Calculated properties

compound & space group & system & method & remark & result & experiment \\
\hline
GdFePt & Imma & - & PBE & - & mean atomic volume 17.9 Å3/atom & - \\
AuIn2Sn2 & Aea2 & biaxially strained by +1.5% in the (001) plane & PBEsol & - & calculated band gap Eg 0.00 eV & - \\
Rb2Cd2Cl3I3 & P-4m2 & - & PBE & - & hole conductivity effective mass (directional harmonic mean) 0.631 m_0 & - \\
CsCl-type LaZn & Pm-3m & biaxially strained by -3% in the (111) plane & PET-OMAD-S (machine-learned potential) & - & E_strain 14.69 meV per atom; average of the two in-plane principal stresses (tension taken as positive) -3.261 GPa & - \\
ZrTaC2 & P4/mmm & biaxially strained by -1.6% in the (001) plane & PBE & - & mean atomic volume 11.7 Å3/atom & - \\
B5AlN6 & P31m & - & vdW-DF-cx & - & electron effective mass 0.45 m_0 & - \\
Mn6AuGaC2 & P4/mmm & -0.5% biaxial strain in the (100) plane & r2SCAN & doubtful: it includes the strain energy of another functional's geometry & E_strain 4.064 meV per atom & - \\
CsYCdSe3 & Cmcm & biaxially strained by +1% in the (010) plane & HSE06@PBE & - & calculated band gap Eg 2.95 eV & CsYCdSe3 (Cmcm): optical gap = 2.54 eV (for light along the 11.1 Å axis, at an unstated temperature, by optical absorption, on a single crystal) \\
CaCl2-type CaBr2 & Pnnm & - & PBEsol & - & crystallographic density Dx 3.469 g cm⁻³; avg. NN distance rNN 2.867 Å; unit-cell edge length a 6.505 Å; lattice parameter b 6.846 Å; lattice parameter c 4.297 Å; mean distance between the bromine site and the 3 closest atoms 2.874 Å & density = 3.353 g/cm³ (orthorhombic, 298 K), a = 6.584, b = 6.871, c = 4.342 Å (diffraction, on the paper's own axes) \\
CdSnO2 & P4mm & at 2 GPa & LDA & - & mean atomic volume 15.1 Å3/atom & - \\
ordered Hf0.75Zr0.25 & Pmm2 & biaxially strained by -2.4% in the (010) plane & r2SCAN & - & average DOS within approximately ±0.2 eV of the Fermi level 0.702 states/eV per atom; mean magnitude of the group velocity on the Fermi surface 3.586 10⁵ m/s & - \\
NaNbO3 & Pm & - & PBE & doubtful: it includes the strain energy of another functional's geometry & enthalpy of formation -2.47 eV atom⁻¹ & NaNbO3 (Pbcm): formation enthalpy = -1315.9 kJ/mol (298 K) \\
TiTaRu2 & P4/mmm & under uniaxial strain of -1% in the [001] direction & PBEsol & - & calculated band gap Eg 0.00 eV & - \\
CsSnI2Br & P4/mmm & biaxially strained by +0.8% in the (001) plane & PBE & doubtful & E_strain 0.710 meV per atom & - \\
Li2TaNbO6 & R3 & - & PBEsol0 & - & calculated band gap Eg 5.73 eV & - \\
beta-Li3PO4 & - & under uniaxial strain of +0.8% in the [001] direction & PBE & - & hole conductivity effective mass (directional harmonic mean) 3.345 m_0; E_strain 0.151 meV per atom; uniaxial normal stress (compression negative) 0.969 GPa & - \\
NbW2MoSe8 & Pmm2 & biaxially strained by -0.75% in the (010) plane & r2SCAN+D3(BJ) & - & calculated band gap Eg 0.00 eV & - \\
ScInB2O6 & R-3 & under uniaxial strain of +1.2% in the [1-100] direction & PBEsol & - & unit-cell edge length a 4.852 Å; lattice parameter c 15.24 Å; crystallographic density Dx 4.484 g cm⁻³; avg. NN distance rNN 1.536 Å; min. In–1NN distance 2.176 Å; distance from In to its farthest first-shell neighbor 2.190 Å & - \\
GaTe & - & nanosheet & revTPSS & - & calculated minimum direct band gap 2.186 eV & - \\
ordered Ta0.25Nb0.75N & Pmm2 & - & PBE & - & electron effective mass 0.48 m_0 & - \\
Sr2Ag5Cd5 & P-6m2 & - & SevenNet-l3i5 (machine-learned potential) & - & bulk modulus B 51 GPa & - \\
Bi2O2Te & R3m & - & HSE06@PBE & - & calculated band gap Eg 0.60 eV & - \\
MoW3Se6Te2 & - & nanosheet & PBEsol & - & unit-cell edge length a 6.653 Å; lattice parameter b 11.50 Å; avg. NN distance rNN 2.552 Å; thickness between the outermost atoms 3.556 Å & - \\
CoPd & P-6m2 & using the CoCu cell parameters & PBE & - & magnetic moment per atom 1.06 μB per atom & unstrained CoPd (alloy, Fm-3m): saturation moment per atom = 1.165 μB (magnetic induction) \\
NbV & Cmmm & - & MACE-MPA-0 (machine-learned potential) & without LO-TO splitting & top zone-centre optical mode 192 cm-1 & - \\
Bi2O2Se & I4/mmm & at 1.5 GPa & PBEsol & - & electron effective mass 0.16 m_0 & Bi2O2Se (tetragonal anti-ThCr2Si2 type, I4/mmm) at ambient pressure: electron mass = 0.17 m_e (single crystal, in the basal plane, Shubnikov-de Haas) \\
LaYRu4P4 & C2/m & - & PBEsol & doubtful: it includes the strain energy of another functional's geometry & enthalpy of formation -1.07 eV atom⁻¹ & - \\
MoAl5 & P6322 & - & TPSS & - & average DOS within approximately ±0.4 eV of the Fermi level 0.190 states/eV per atom & - \\
Cd2ZnSe3 & Imm2 & - & r2SCAN & - & hole conductivity effective mass (directional harmonic mean) 0.248 m_0 & - \\
Ag2Hg & P6/mmm & - & PBE+D3(BJ) & - & lowest zone-center optical phonon frequency (negative if imaginary) -54.33 cm-1 & - \\
ZnSnPAs & Pmm2 & - & PET-OMat-S (machine-learned potential) & - & mean atomic volume 24.7 Å3/atom & - \\
ZnHgF3 & R-3c & - & PBE+D3(BJ) & - & average DOS within approximately ±0.2 eV of the Fermi level 0.476 states/eV per atom & - \\